First-principles data

## ordered Cs1.5Li1.5P (space group R-3m, No. 166)
DFT-LDA results
remark: without LO-TO splitting
highest zone-center phonon: 545 cm-1

## GaGeSb2 (space group R-3m, No. 166)
GGA-PBEsol results
remark: without LO-TO splitting
highest zone-center phonon: 145 cm-1

## Sc3YO6 (space group R-3, No. 148)
r2SCAN meta-GGA results
remark: without LO-TO splitting
highest zone-center phonon: 676 cm-1

## Ti3N2 (space group R-3m, No. 166), at the lattice parameters of Hf3N2
r2SCAN meta-GGA results
remark: without LO-TO splitting
highest zone-center phonon: 441 cm-1

## Ca3ZnO (space group Pm-3m, No. 221)
r2SCAN meta-GGA results
remark: without LO-TO splitting
highest zone-center phonon: 287 cm-1

## cinnabar (HgS) (space group P3221), +3% biaxial strain in the (0001) plane
PET-OMAD-S+D3(BJ) (machine-learned potential) results
remark: without LO-TO splitting
highest zone-center phonon: 328 cm-1
experimental value: unstrained HgS (P3121): highest zone-centre phonon = 342 cm⁻¹ (Raman and infrared spectroscopy)

## AlBP2 (space group P-4m2, No. 115), -1% (001) biaxial strain
GGA-PBEsol results
remark: without LO-TO splitting
highest zone-center phonon: 675 cm-1

## EuGe2-type BaSi2, +2.4% uniaxial deformation along [0001]
GGA-PBEsol results
remark: without LO-TO splitting
highest zone-center phonon: 415 cm-1
experimental value: BaSi2 (orthorhombic, Pnma): highest zone-centre phonon = 486 cm⁻¹ (film, Raman microscopy)

## IrRh2Zn (space group I-4m2, No. 119)
GGA-PBEsol results
remark: without LO-TO splitting
highest zone-center phonon: 252 cm-1

## BaCaAu2P2 (space group P-3m1)
PET-OMAD-S (machine-learned potential) results
remark: without LO-TO splitting
highest zone-center phonon: 236 cm-1

## Bi2Se2IBr (space group Pm, No. 6), +1.6% uniaxial deformation along [001]
rVV10 results
remark: without LO-TO splitting
highest zone-center phonon: 165 cm-1

## BaBi2O6 (space group P-31m)
PET-OMat-S (machine-learned potential) results
remark: without LO-TO splitting
highest zone-center phonon: 536 cm-1